Computed values

crystal & space group & system & functional & calculated smallest direct gap [eV] & measured \\
\hline
rutile TiO2 & P42/mnm & -3% biaxial strain in the (110) plane & LDA & 1.871 & unstrained TiO2 (rutile, P42/mnm): smallest direct gap = 3.2 eV \\
zinc-blende ZnS & F-43m & - & PBE & 2.015 & band gap = 3.68 eV (zinc blende, direct, bulk) \\
rock-salt InN & Fm-3m & - & r2SCAN+rVV10 & 1.378 & InN (P63mc): band gap = 0.7 eV (300 K, direct) \\
TiHfS2Se2 & - & 2D slab, -1.6% biaxial strain in its plane & r2SCAN & 0.217 & - \\
SnSi3O8 & P2/m & +1.6% biaxial strain in the (001) plane & PBEsol & 2.828 & - \\
HfZrO4 & P-4m2 & - & HSE06 & 5.973 & - \\
Zn2MgO3 & P6_3mc & - & PBE & 1.345 & Zn2MgO3 (alloy, P63mc): band gap = 3.99 eV (film, optical transmission) \\
tetragonal HfO2 & - & - & GW (G₀W₀@PBE) & 6.290 & HfO2 (phase not stated): smallest direct gap = 5.9 eV \\